DFT results

rev-vdW-DF2 predicts that CdSiTe2 in P-6m2, hexagonal has a theoretical band gap of 0.00 eV.

DFT-r2SCAN predicts that Lu2O9Sc3Y in P3m1, trigonal (+1.5% biaxial strain in the (0001) plane) has a hole mass (harmonic mean over directions) of 1.015 m_e, an energy relative to the unstrained cell of 4.850 meV/atom and a mean in-plane stress, positive in tension of 4.383 GPa.

DFT-r2SCAN gives ordered Hf0.25Ti0.5Zr0.25Si in Pmmm, orthorhombic a density of 6.178 g/cm³, a mean distance to the nearest neighbour of 2.695 Å, a lattice constant a of 3.775 Å, a lattice constant b of 4.405 Å, a lattice constant c of 7.723 Å and a mean distance from the Zr site to its 12 nearest neighbours of 2.850 Å.

DFT-PBE predicts that As4FeMn5 in Cmc21, orthorhombic has a volume of 14.4 Å³/atom.

PBE0@PBE gives MoSSe in P-6m2, hexagonal (+0.5% uniaxial strain along [0001]) a theoretical smallest direct gap of 2.183 eV.

HSE06@PBE gives Ca2HgGa2O6 in R-3m a theoretical band gap of 2.13 eV.

DFT-PBEsol gives In2AlAsSb2 in P3m1 (-0.8% biaxial strain in the (0001) plane) a strain normal to the (0001) plane of 0.494 %.

DFT-PBE predicts that SnSi4C5 in R3m has a theoretical band gap of 1.07 eV.

DFT-PBEsol predicts that FeSi-type ruthenium monosilicide has a theoretical smallest direct gap of 0.322 eV. Measurements on it find a band gap of 0.26 eV (electrical transport).

DFT-PBEsol predicts that ordered AlTa0.5Nb0.5O4 in Cm, monoclinic has an energy of formation of -2.96 eV/atom.

AM05 predicts that Pb2ZrTiO6 in R3m (-1% uniaxial strain along [0001]) has a theoretical smallest direct gap of 2.684 eV.

HSE06@PBE gives ordered Al0.5Ga0.5N in P3m1, trigonal a theoretical smallest direct gap of 4.206 eV.

PET-MAD-S 1.6 (machine-learned potential) predicts that Ru3Rh in Pm-3m (+1% biaxial strain in the (110) plane) has a lowest optical phonon at the zone centre (negative if imaginary) of 109.0 cm⁻¹.

DFT-PBEsol predicts that CdCu2Sn in P-6m2, hexagonal has a density of states within about 0.2 eV of the Fermi level of 0.470 states/eV per atom and a mean Fermi velocity of 9.383 10⁵ m/s.

DFT-PBE predicts that DyNiSn4 in Cmmm, orthorhombic has a volume of 23.6 Å³/atom.

revPBE predicts that a sheet of Bi2Se2Te has a hole mass (harmonic mean over directions) of 0.719 m_e.

LAK predicts that KS2Y in R-3m, rhombohedral (+1.5% uniaxial strain along [11-20], other dimensions held) has a theoretical smallest direct gap of 3.658 eV.

DFT-r2SCAN predicts that C7Nb3Ta2V2 in R3m, rhombohedral (-3% uniaxial strain along [0001]) has a volume of 10.4 Å³/atom.

DFT-PBEsol gives ordered YSc0.75Al0.25N2 in P2/m, monoclinic a volume of 12.4 Å³/atom.

PBE+D3(BJ) gives ordered MoS0.25Se1.75 in P3m1, trigonal (+1.6% biaxial strain in the (0001) plane, other dimensions held) a mean electron mass of 0.68 m_e.

DFT-PBEsol predicts that ordered Hf0.5Zr0.25Ti0.25O2 in Cmmm, orthorhombic (+2.4% biaxial strain in the (010) plane) (remark: without LO-TO splitting) has a top optical phonon of 766 cm-1.

DFT-PBE gives SrCdOsO4 in I4mm a density of states within about 0.2 eV of the Fermi level of 0.377 states/eV per atom.

SevenNet-0 (machine-learned potential) gives Ni3GeSi2 in Pm (-2% uniaxial strain along [001]) an energy relative to the unstrained cell of 0.444 meV/atom and a uniaxial stress, positive in tension of -0.485 GPa.

DFT (LDA) gives CoFeMnPt in P4mm, tetragonal (remark: doubtful: it includes the strain energy of another functional's geometry) an energy of formation of 0.09 eV/atom.

WC predicts that GeSi3O8 in P3 (+1.2% biaxial strain in the (0001) plane) has a theoretical band gap of 4.74 eV.

DFT-PBE predicts that PtSe in Fm-3m (on the lattice of PdSe) has a bulk modulus of 128 GPa.

DFT-PBEsol predicts that germanium(IV) selenide in I-42d, tetragonal (+4.5% uniaxial strain along [001]) has a lowest optical phonon at the zone centre (negative if imaginary) of 37.47 cm⁻¹.

PBE+D3(BJ)+U gives O2SnZn in P4mm, tetragonal a static permittivity of 11.6.

DFT-PBEsol predicts that ordered Na0.5Li0.5AsSe2 in Cm, monoclinic (+1% uniaxial strain along [010]) has a hole mass (harmonic mean over directions) of 0.444 m_e, an energy relative to the unstrained cell of 0.579 meV/atom and a uniaxial stress, positive in tension of 0.916 GPa.

DFT-r2SCAN gives SiSn in F-43m a volume of 27.2 Å³/atom.

revTPSS predicts that Li6NBr3 in Fm-3m has a theoretical band gap of 2.39 eV.

SevenNet-l3i5 (machine-learned potential) gives InAl4P5 in R3m (-1% uniaxial strain along [0001]) an energy relative to the unstrained cell of 0.938 meV/atom and a uniaxial stress, positive in tension of -1.367 GPa.